Calculated properties

CaRhIn in Pnma; GGA-PBE; formation energy per atom -0.53 eV per atom
SrEu(CO3)2 in Pm; r²SCAN; formation energy per atom -2.41 eV per atom
Zr4Al3 in P6/mmm, no spin; r²SCAN; formation energy per atom -0.51 eV per atom
LuYMn4 in F-43m; r²SCAN; formation energy per atom -0.10 eV per atom
Cr2RuP in I-42m; GGA-PBE; formation energy per atom -0.29 eV per atom
LiTaWO6 in P-421m; r²SCAN; formation energy per atom -2.66 eV per atom
AlOBr in Pmmn; r²SCAN+D4; formation energy per atom -2.37 eV per atom
TiRhZnAl intermetallic in No. 216; r²SCANh; formation energy per atom -0.75 eV per atom
calcium manganese oxide (CaMnO3) in No. 167; r²SCAN+U; formation energy per atom -2.53 eV per atom [observed: CaMnO3 (Pnma): formation enthalpy -2.566 eV/atom (powder)]
sodium silver antimonide (Na2AgSb) in No. 63; r²SCAN+rVV10; formation energy per atom -0.42 eV per atom
lithium nickel hydride (LiNi2H2) in No. 164; GGA-PBEsol; formation energy per atom -0.23 eV per atom
Mg2PCl in No. 33; r²SCAN+rVV10; formation energy per atom -1.15 eV per atom
NaTl2SbCl6 in No. 225; HSEsol; formation energy per atom -1.13 eV per atom
BaMg(CO3)2 in P63/m; r²SCAN; formation energy per atom -2.33 eV per atom [observed: BaMg(CO3)2 (R-3c): formation enthalpy -2351 kJ/mol (298.15 K, temperature dependence of the solubility product)]
CdZn4S5 in I-4; GGA-PBE; formation energy per atom -0.78 eV per atom
potassium cobalt fluoride (K3CoF6) in No. 14; r²SCAN+U; formation energy per atom -2.76 eV per atom
MgCu3Au6 intermetallic in No. 123; r²SCAN; formation energy per atom -0.19 eV per atom
CdMnSe2 in Pna21; r²SCAN+rVV10; formation energy per atom -0.82 eV per atom
CoPS in No. 29; GGA-PBE; formation energy per atom -0.59 eV per atom
ThU3S4 in Pm-3m; r²SCAN; formation energy per atom -1.82 eV per atom
Bi2Se2S in No. 166; r²SCAN+rVV10; formation energy per atom -0.45 eV per atom
cesium samarium cadmium telluride (CsSmCdTe3) in No. 63; GGA-PBE; formation energy per atom -1.11 eV per atom
cerium cobalt protactinium oxide (CeCoPa2O8) in No. 139; r²SCAN+U; formation energy per atom -3.47 eV per atom
zirconium boride (ZrB) in No. 47; GGA-PBE; formation energy per atom -0.72 eV per atom
RbK2GdV2O8 in No. 164; r²SCAN; formation energy per atom -2.78 eV per atom
lithium manganese iron oxide (Li4MnFe3O8) in No. 2; r²SCAN+U; formation energy per atom -1.98 eV per atom
scandium osmium boride (Sc2OsB) in No. 166; r²SCAN; formation energy per atom 0.03 eV per atom
RbPb2Ta3O10 in Amm2; r²SCAN; formation energy per atom -2.61 eV per atom
Ni2TaGa intermetallic in No. 225; GGA-PBE; formation energy per atom -0.35 eV per atom
Na5ZnSiP in No. 160; r²SCAN; formation energy per atom -0.23 eV per atom
Na4AuB3O6 in No. 229; GGA-PBE; formation energy per atom -1.48 eV per atom
cesium gold sulfide (CsAu3S2) in No. 166; r²SCAN; formation energy per atom -0.52 eV per atom